DFT results

Task: estimate the r2SCAN meta-GGA result for Ba$_2$Sb (I4/mmm).
Answer: volume 43.6 Å³ per atom

Q: What does r2SCAN, from the optical spectrum give for LiAuSn (F-43m)?
A: The plasma energy of the free electrons is 7.24 eV.

When LaTaO4 (monoclinic P21/c) is measured, the electronic permittivity is 4.63 (ceramic, 300 K, infrared reflectivity fit).
Task: estimate the r2SCAN meta-GGA result for orthorhombic LaTaO$_4$.
Answer: electronic permittivity 4.69, lowest optical vibration at Γ 53 cm⁻¹, highest vibration at Γ, with the longitudinal shift 851 cm⁻¹ and mean frequency of the polar vibrations 120 cm⁻¹

Q: What does r2SCAN meta-GGA give for Li$_2$PtH$_3$ (Immm)?
A: The volume is 9.2 Å³ per atom.

Q: What does r2SCAN meta-GGA give for BaTbFe$_2$O$_5$ (Pmma)?
A: The density is 7.04 g/cm³ and the energy above competing phases is 29 meV/atom.

Task: estimate the r2SCAN+rVV10, from the optical spectrum result for Hg$_4$TaCl$_6$ (Cmcm).
Answer: plasma energy of the free electrons 3.92 eV

Q: What does r2SCAN, harmonic give for TaPdAu (Pnma) (element: Au)?
A: The lowest optical phonon at Γ (negative if imaginary) by r2SCAN is 68 cm⁻¹, the highest phonon at Γ without the LO shift by r2SCAN is 187 cm⁻¹, the lowest phonon among the waves that double the cell (negative if imaginary) by r2SCAN is 37 cm⁻¹, the most imaginary phonon (negative, or 0 if there is none) by r2SCAN is 0 cm⁻¹, the top of the phonon spectrum by r2SCAN is 195 cm⁻¹ and the mean phonon frequency by r2SCAN is 129 cm⁻¹.

Q: What does HSE06 hybrid DFT give for Na$_3$Hg$_6$Sn$_4$F$_{23}$ (P1)?
A: The calculated band gap is 3.08 eV.

Task: estimate the r2SCAN meta-GGA result for CaBeC (P6$_3$/mmc).
Answer: volume 12.3 Å³ per atom

Q: What does r2SCAN+rVV10 give for ScZr (Pmma)?
A: The spin polarisation of the current, negative for the minority spin is 0.0 %, the root-mean-square Fermi velocity is 2.60 10⁵ m/s, the lowest plasma frequency of any direction is 2.85 eV, the resistivity times mean free path is 14.0 10⁻¹⁶ Ω m², the resistivity times mean free path, along the best axis is 10.2 10⁻¹⁶ Ω m² and the resistivity times mean free path, along the worst axis is 20.6 10⁻¹⁶ Ω m².

Q: What does r2SCAN meta-GGA give for Bi$_2$CdSnO$_6$ (R3)?
A: The density is 8.49 g/cm³, the energy above competing phases is 40 meV/atom and the cohesive energy is 4.03 eV/atom.

Experimentally, Tl2S (carlinite, R-3) has a density of 8.39 g/cm³ (single crystal).
Task: estimate the rev-vdW-DF2 result for Tl$_2$S (P4$_2$/mnm).
Answer: density 5.29 g/cm³ and states at Fermi level 0.123 per eV per atom

Task: estimate the r2SCAN meta-GGA result for Rb$_2$Sn$_2$O$_3$ (R-3m).
Answer: static dielectric constant 9.0

Q: What does r2SCAN+rVV10 give for LiTe (Imm2)?
A: The volume is 25.7 Å³ per atom.

Task: estimate the linear response in r2SCAN result for ScGeH (Cmcm).
Answer: electron-phonon coupling λ in r2SCAN 0.40

In experiments on ZnTe (F-43m), the volume is 28.08 Å³/atom (diffraction).
Q: What does r2SCAN+rVV10 give for ZnTe (F-43m)?
A: The volume is 28.1 Å³ per atom.